Experimentally, C24H16S2 (P21/c) at ambient pressure has a volume of 10.14 Å³/atom (293 K, diffraction). We ran r2SCAN+D3(BJ) on C<sub>24</sub>H<sub>16</sub>S<sub>2</sub> (space group P2<sub>1</sub>/c, No. 14) (under 2 GPa) and found that its mean atomic volume is 8.6 Å^3/atom.
When Ca<sub>2</sub>N<sub>2</sub>Br (space group C2/c, No. 15) (under biaxial strain of +1% in the (010) plane) is calculated with r²SCAN, the mean atomic volume is 18.3 Å^3/atom.